First-principles data

Crystal & Space group & expt. & Theory & Formation energy [eV per atom] \\
\hline
Sc$_5$Sb$_3$ & No. 193 & Sc5Sb3 (Pnma): formation enthalpy = -763.2 kJ/mol (powder, 298 K, high-temperature direct synthesis calorimetry) & DFT-PBEsol & -0.93 \\
TiNb$_3$P$_8$ & No. 6 & - & DFT-r2SCAN & -0.75 \\
Sr$_3$S$_2$I$_2$ & No. 166 & - & r²SCAN+rVV10 & -2.22 \\
AgSn$_2$IrS$_6$ & No. 12 & - & r²SCAN+rVV10 & -0.51 \\
SrCrSiO$_4$ & No. 15 & - & r²SCAN+U & -2.89 \\
CuMn$_2$O$_5$(OH) & No. 31 & - & DFT-r2SCAN & -1.48 \\
AgCd$_2$GaTe$_4$ & No. 121 & - & DFT-HSE06 & -0.49 \\
ordered Cs$_{0.5}$Rb$_{0.5}$Br & No. 166 & - & DFT-PBE & -1.79 \\
FeSbO$_3$ & No. 54 & - & DFT-r2SCAN & -1.50 \\
TlHg$_2$GaSe$_4$ & No. 23 & - & DFT-r2SCAN & -0.46 \\
Li$_4$AmZrN$_4$ & No. 164 & - & DFT-r2SCAN & -1.08 \\
UNbO4(OH)2 & P21 & - & r²SCAN+rVV10 & -2.55 \\